With r²SCAN, we obtain for HfTaN (space group P3m1) (on the lattice of HfZrN) a resistivity at 300 K of 36.0 μΩ cm.
With r²SCAN, we obtain for Zr$_{4}$GaC$_{2}$S (space group P-6m2) a resistivity at 300 K of 26.2 μΩ cm.
Calculations on Ta$_{2}$AuAl (space group Cmm2) (in the Ta$_{2}$AuZn lattice) with GGA-PBEsol yield a resistivity at 300 K of 25.2 μΩ cm.
With GGA-PBEsol, we obtain for MoNiAl2 (space group Fm-3m) (+2% biaxial strain in the (001) plane) a resistivity at 300 K of 50.9 μΩ cm.
Calculations on PtPdGeSi (space group Pmn2$_{1}$) (in the PtNiGeSi lattice) with GGA-PBEsol yield a resistivity at 300 K of 14.4 μΩ cm.
With GGA-PBEsol, we obtain for LaTiIr$_{2}$Ga (space group I-4m2) a resistivity at 300 K of 65.9 μΩ cm.
With r²SCAN, we obtain for indium (space group I4/mmm) (uniaxial [001] strain of +2%, laterally clamped) a resistivity at 300 K of 11.0 μΩ cm. Measurements on unstrained In (I4/mmm) find a resistivity of 8.8 μΩ cm (293 K).
Calculations on Zr4In2BN (space group P-3m1) with GGA-PBEsol yield a resistivity at 300 K of 32.7 μΩ cm.
Calculations on YCuZn (space group Cmcm) (in the YPdZn lattice) with r²SCAN yield a resistivity at 300 K of 33.1 μΩ cm.
With GGA-PBEsol, we obtain for barium monosilicide (space group Pnma) (remark: doubtful) a resistivity at 300 K of 67.4 μΩ cm.
Calculations on HfCoGe$_{2}$Si$_{2}$ (space group R3m) with r²SCAN yield a resistivity at 300 K of 19.0 μΩ cm.
Calculations on Na$_{5}$Sn$_{2}$ (space group R-3m) with r²SCAN yield a resistivity at 300 K of 32.4 μΩ cm.
With r²SCAN, we obtain for TaNb$_{2}$Si$_{3}$C$_{6}$ (space group P3m1) (in the TaTi$_{2}$Si$_{3}$C$_{6}$ lattice) a resistivity at 300 K of 117.9 μΩ cm.
Calculations on HfZrB4 (space group Pmma) (2 + 2 superlattice) with GGA-PBEsol yield a resistivity at 300 K of 4.8 μΩ cm.
With r²SCAN, we obtain for LaNi2P2 (space group I4/mmm) (+2% biaxial strain in the (001) plane) a resistivity at 300 K of 40.9 μΩ cm. In experiments on unstrained LaNi2P2 (I4/mmm), the resistivity is 152 μΩ cm (polycrystal, 300 K, four-probe ac).
Calculations on LaIrNi (space group Imma) with r²SCAN yield a resistivity at 300 K of 39.9 μΩ cm.
Calculations on NbRh$_{4}$Al$_{5}$ (space group P4/mmm) (in the NbNi$_{4}$Al$_{5}$ lattice) with GGA-PBEsol yield a resistivity at 300 K of 9.0 μΩ cm.
Calculations on La$_{2}$AuO$_{2}$ (space group I4/mmm) with r²SCAN yield a resistivity at 300 K of 26.7 μΩ cm.
With r²SCAN, we obtain for WCu$_{4}$ (space group I4/mmm) a resistivity at 300 K of 8.0 μΩ cm.
With r²SCAN, we obtain for TiRuC (space group Pmn2$_{1}$) a resistivity at 300 K of 78.5 μΩ cm.
With GGA-PBEsol, we obtain for MgTiAu2 (space group P63/mmc) (on the lattice of MgScAu2) (remark: doubtful) a resistivity at 300 K of 125.3 μΩ cm.
With r²SCAN, we obtain for LuB$_{2}$C$_{2}$ (space group P4/mbm) a resistivity at 300 K of 19.5 μΩ cm.
With r²SCAN, we obtain for TiIn (space group Pmma) a resistivity at 300 K of 37.4 μΩ cm.
Calculations on ZrTiSi2 (space group Pmn21) with r²SCAN yield a resistivity at 300 K of 22.3 μΩ cm.
Calculations on SrY$_{2}$P (space group R-3m) with GGA-PBEsol yield a resistivity at 300 K of 60.2 μΩ cm.
With GGA-PBEsol, we obtain for TiRh$_{3}$ (space group P6$_{3}$/mmc) a resistivity at 300 K of 19.3 μΩ cm.
Calculations on BaPdInSn (space group R3m) with GGA-PBEsol yield a resistivity at 300 K of 36.0 μΩ cm.
With r²SCAN, we obtain for SrRhSi$_{3}$ (space group I4mm) a resistivity at 300 K of 29.5 μΩ cm.
With r²SCAN, we obtain for VNb4 (space group R-3m) a resistivity at 300 K of 38.9 μΩ cm.
Calculations on LaIrGe (space group P6$_{3}$/mmc) with GGA-PBEsol yield a resistivity at 300 K of 71.5 μΩ cm.
With GGA-PBEsol, we obtain for Ag$_{3}$Al$_{5}$ (space group Amm2) a resistivity at 300 K of 10.2 μΩ cm.
With GGA-PBEsol, we obtain for CaHfP (space group P4/nmm) a resistivity at 300 K of 21.6 μΩ cm.